Task: estimate the PBEsol result for orthorhombic NbW2MoC4 in Cmm2.
Answer: V/N 10.5 Å3/atom

Q: What does PBE give for orthorhombic LaMnCo in Imma (under biaxial strain of +1.5% in the (001) plane)?
A: The V/N is 17.6 Å3/atom.

Task: estimate the PBEsol result for orthorhombic HfMoTiN3 in Imm2.
Answer: V/N 10.2 Å3/atom

Q: What does MACE-MPA-0 (machine-learned potential) give for tetragonal Pb3ZrNb2O9 in P4mm (uniaxial strain ε = +1.6% along [001])?
A: The V/N is 14.5 Å3/atom.

Task: estimate the GFN1-xTB (tight binding) result for trigonal Ti2Pt2SSe7 in P3m1 (remark: doubtful: it relaxed to a cell whose proportions differ from the given one's by over 8%).
Answer: V/N 18.6 Å3/atom

Task: estimate the PBE result for Ba4Sn3PbO12 in Im-3m.
Answer: V/N 15.1 Å3/atom

Q: What does PBE give for monoclinic TaNbAsSb in Pc?
A: The V/N is 19.6 Å3/atom.

Experiment gives SbNbO4 (Pna21) a volume of 13.47 Å³/atom (diffraction).
Task: estimate the PBE result for SbNbO4 in P-4m2.
Answer: V/N 12.5 Å3/atom

Q: What does rigid-ion Morse (force field) give for orthorhombic Sr2SnZrO6 in Pmm2 (remark: doubtful)?
A: The V/N is 14.0 Å3/atom.

Q: What does PBE give for GaSn3 in Fm-3m (at 6 GPa)?
A: The V/N is 23.6 Å3/atom.

In experiments on KTaO3 (Pm-3m), the volume is 12.69 Å³/atom (298 K, diffraction).
Task: estimate the SevenNet-l3i5+D3(BJ) (machine-learned potential) result for KTaO3 in Pm-3m.
Answer: V/N 12.9 Å3/atom

Q: What does SevenNet-l3i5 (machine-learned potential) give for tetragonal W2CuAl5 in P4/mmm (uniaxial strain ε = +1.6% along [100])?
A: The V/N is 14.7 Å3/atom.